First-principles data

Li5In2Al3S10 (C222) by r²SCAN+rVV10 => mass per unit volume 2.67 g/cc, ΔE vs. competing phases 3 meV/atom, energy of cohesion 4.10 eV atom⁻¹
orthorhombic NiNa2O2 (Cmc21, No. 36) by r²SCAN+rVV10 => mass per unit volume 3.95 g/cc, ΔE vs. competing phases -60 meV/atom, energy of cohesion 3.98 eV atom⁻¹
orthorhombic Mn (elemental manganese) (Cmcm, No. 63) by r²SCAN => atomic volume 14.7 Å^3/atom; vs experimental value: Mn (I-43m): volume 12.20 Å³/atom (diffraction)
orthorhombic Sn3Fe5 (Cmcm, No. 63) by GGA-PBE => atomic volume 15.5 Å^3/atom
orthorhombic SnCoLa (Pnma, No. 62) by r²SCAN => mass per unit volume 7.56 g/cc, ΔE vs. competing phases 143 meV/atom, energy of cohesion 4.44 eV atom⁻¹, electronic density of states at the Fermi level N(EF) 0.44 per eV per atom
orthorhombic Zn2RhLa (Cmcm, No. 63) by r²SCAN => calculated electronic band gap 0.00 eV
Mn2FeSn (P21/m) by GGA-PBE => atomic volume 14.3 Å^3/atom
monoclinic AlO(OH) (aluminum oxide hydroxide) (P21, No. 4) by HSE => calculated electronic band gap 6.23 eV